Co2NiCdN (P4/mmm) by LDA (remark: doubtful: it includes the strain energy of another functional's geometry) → enthalpy of formation -0.14 eV atom⁻¹
HfV2Si6 (C222, No. 21) by HSE06 → density of states N(E) averaged over approximately E_F ± 0.2 eV 0.218 states/eV per atom
Be4Te3O (P-43m, No. 215) by HSE06 → enthalpy of formation -0.66 eV atom⁻¹
InGaPAs (R3m), -3% biaxial strain in the (0001) plane by r2SCAN → softest optical mode frequency at q = 0 (negative if unstable) 42.03 cm⁻¹
LaMo2Ge2C (P4/mmm, No. 123) by HSE06 (remark: without LO-TO splitting) → highest phonon wavenumber at q = 0 (without LO–TO splitting) 495 cm⁻¹
GdGa3O6 (R3, No. 146) by r2SCAN → softest optical mode frequency at q = 0 (negative if unstable) 125.9 cm⁻¹
La2Ir2Zn (Immm, No. 71) by BLYP (remark: doubtful: it includes the strain energy of another functional's geometry) → enthalpy of formation -0.80 eV atom⁻¹
Ti4RhCu3 (P4mm) by r2SCAN-L → volume 14.5 Å3/atom
CuAu-ordered CuInS2 (P-4m2), -1% biaxial strain in the (001) plane by PBEsol (remark: without LO-TO splitting) → highest phonon wavenumber at q = 0 (without LO–TO splitting) 308 cm⁻¹; vs experimental value: unstrained CuInS2 (I-42d): highest zone-centre phonon 328 cm⁻¹ (infrared spectroscopy)
Na2HgO2 (I4/mmm, No. 139), -1.5% uniaxial strain along [100], other dimensions held by B3LYP → computed minimum direct band gap 3.384 eV
Zr3NbSi2C2 (P3m1, No. 156) by HSE06 → density of states N(E) averaged over approximately E_F ± 0.2 eV 0.412 states/eV per atom
Mo4W5 (P-3m1, No. 164), +1.5% shear strain between [1-100] and [0001] by r2SCAN (remark: without LO-TO splitting) → highest phonon wavenumber at q = 0 (without LO–TO splitting) 258 cm⁻¹
Mg3Zn4O7 (R3m), +1% biaxial strain in the (0001) plane by MACE-MPA-0 (machine-learned potential) → volume 12.5 Å3/atom
Ir2Al3 (I4/mmm, No. 139) by PET-MAD-S 1.6 (machine-learned potential) → volume 14.0 Å3/atom
Ta2NbMoC3 (R3m, No. 160) by vdW-DF-cx → enthalpy of formation -0.45 eV atom⁻¹
GePbSi2C3Sn (Cm) by LDA → enthalpy of formation 0.63 eV atom⁻¹
TiMo3Se2Te6 (P3m1), -1% uniaxial strain along [1-100] by HSE06 → computed band gap 0.00 eV
BaSr2TiSn2O9 (P3m1, No. 156) by DD-RSH-CAM → computed band gap 6.00 eV
Mg3Y4Al (P4/mmm, No. 123) by HSE06 → volume 26.6 Å3/atom
Fe6IrRh2Au3 (C2/m, No. 12) by vdW-DF-cx (remark: doubtful: it includes the strain energy of another functional's geometry) → enthalpy of formation 0.12 eV atom⁻¹
Ge2Si3C3 (Pm, No. 6) by HSE06 → volume 12.9 Å3/atom
CaNiGe (P4/nmm) by PET-OMat-S (machine-learned potential) (remark: without LO-TO splitting) → highest phonon wavenumber at q = 0 (without LO–TO splitting) 222 cm⁻¹
BaCaIn2AsP (C2/m, No. 12), on the lattice of BaCaAg2AsP by r2SCAN → density of states N(E) averaged over approximately E_F ± 0.4 eV 0.231 states/eV per atom
CuBS2 (I-42d), +3% uniaxial strain along [001] by PET-MAD-S 1.6+D3(BJ) (machine-learned potential) → elastic strain energy 4.562 meV/atom, uniaxial stress (tension positive) 3.554 GPa
sodium yttrium oxide (P63/mmc, No. 194), -1% uniaxial strain along [11-20] by r2SCAN → computed minimum direct band gap 4.831 eV
SrCrO4 (I41/amd) by r2SCAN → computed band gap 2.55 eV; vs experimental value: SrCrO4 (monazite-type, P21/c): band gap 2.45 eV (optical absorption)
Ga2BP3 (Cmc21, No. 36), -1.5% uniaxial strain along [010] by LC-ωPBE → computed band gap 6.11 eV
WC-type molybdenum monocarbide, -1% biaxial strain in the (0001) plane by r2SCAN → unit-cell edge length a 2.882 Å, lattice parameter c 2.829 Å, volumetric mass density 8.810 g cm⁻³, average distance from each atom to its closest neighbor 2.184 Å, shortest bond length from C to its first coordination sphere 2.184 Å, maximum distance from C to its first-shell neighbors 2.184 Å; vs experimental value: unstrained MoC (simple hexagonal, P-6m2): a = 2.9, c = 2.81 Å; unstrained MoC (γ, hexagonal, P-6m2): density 8.7 g/cm³
Sr2CaRuS6 (I4/m) by HSE06 → m_e* 0.52 m₀
Al2VAsO8 (F-43m) by MACE-MPA-0 (machine-learned potential) → Hill-averaged shear modulus G_H 57.30 GPa, Hill-averaged Young's modulus 155.6 GPa, Γ-point frequency of the computational cell's topmost phonon branch 975.9 cm⁻¹, ΔE_mix vs. Fd-3m AlVO4 and Fd-3m AlAsO4 -14.77 meV/atom, Poisson's ratio (Voigt–Reuss–Hill average) 0.357
NbW3 (Immm, No. 71), at 8 GPa by optB86b-vdW → volume 15.9 Å3/atom
AuCuF6 (R-3, No. 148) by HSE06 (remark: doubtful) → computed minimum direct band gap 0.792 eV